DFT results

According to DFT-PBEsol, Co2GaGe2 [P-3m1, No. 164] has a resistivity at 300 K of 11.6 μΩ cm.
According to DFT-PBEsol, HfTaCS [P-6m2, No. 187] has a resistivity at 300 K of 25.3 μΩ cm.
At the DFT (r2SCAN) level, HfNb2Mo [Immm, No. 71] shows a resistivity at 300 K of 22.2 μΩ cm.
At the DFT (r2SCAN) level, VMo6 [R-3m] shows a resistivity at 300 K of 5.9 μΩ cm.
At the DFT (r2SCAN) level, ZrNiCuSi2 [I-4m2] shows a resistivity at 300 K of 12.3 μΩ cm.
According to DFT-PBEsol, Ti3Ru4Al [R-3m, No. 166] has a resistivity at 300 K of 14.9 μΩ cm.
According to DFT-PBEsol, niobium monosulfide [P-6m2, No. 187] has a resistivity at 300 K of 16.0 μΩ cm.
According to DFT-PBEsol, Ti2InGa [P4/mmm] (on the lattice of Ti2InAl) has a resistivity at 300 K of 20.2 μΩ cm.
At the DFT-PBEsol level, TiZn2Ge [P4/mmm] shows a resistivity at 300 K of 9.5 μΩ cm.
According to DFT-PBEsol, Hf3NbCN3 [I4mm] has a resistivity at 300 K of 20.4 μΩ cm.
According to DFT (r2SCAN), TiZn3 [P63/mmc, No. 194] has a resistivity at 300 K of 28.7 μΩ cm.
At the DFT-PBEsol level, Rh3Pt [I4/mmm] shows a resistivity at 300 K of 5.7 μΩ cm.
At the DFT (r2SCAN) level, TaMo2Ga [P4/mmm, No. 123] shows a resistivity at 300 K of 25.5 μΩ cm.
According to DFT-PBEsol, YPd2Sn [Fm-3m, No. 225] (at a pressure of 10 GPa) has a resistivity at 300 K of 64.0 μΩ cm. As measured, YPd2Sn (Fm-3m) at ambient pressure has a resistivity of 70.45 μΩ cm (polycrystal, 300 K, ac van der Pauw four-probe).
At the DFT-PBEsol level, LuCoBN [P4/nmm] (on the lattice of YCoBN) shows a resistivity at 300 K of 14.4 μΩ cm.
At the DFT (r2SCAN) level, ScPt2Cd [I-4m2, No. 119] shows a resistivity at 300 K of 10.1 μΩ cm.
At the DFT (r2SCAN) level, WVC2 [P31m, No. 157] shows a resistivity at 300 K of 45.6 μΩ cm.
At the DFT-PBEsol level, YPd5Sn [P4/mmm, No. 123] shows a resistivity at 300 K of 7.4 μΩ cm.
At the DFT-PBEsol level, Ag2CuAl9 [P-3m1] shows a resistivity at 300 K of 8.7 μΩ cm.
At the DFT (r2SCAN) level, BaAu2In [R-3m, No. 166] shows a resistivity at 300 K of 27.1 μΩ cm.
At the DFT (r2SCAN) level, LuY4 [I4/m, No. 87] shows a resistivity at 300 K of 73.5 μΩ cm.
According to DFT-PBEsol, Mo2Ge [I4/mmm, No. 139] has a resistivity at 300 K of 35.0 μΩ cm.
At the DFT-PBEsol level, Ta2Nb4CN2 [C2, No. 5] shows a resistivity at 300 K of 21.9 μΩ cm.
At the DFT-PBEsol level, InTiZnGa [Pmmm, No. 47] shows a resistivity at 300 K of 9.3 μΩ cm.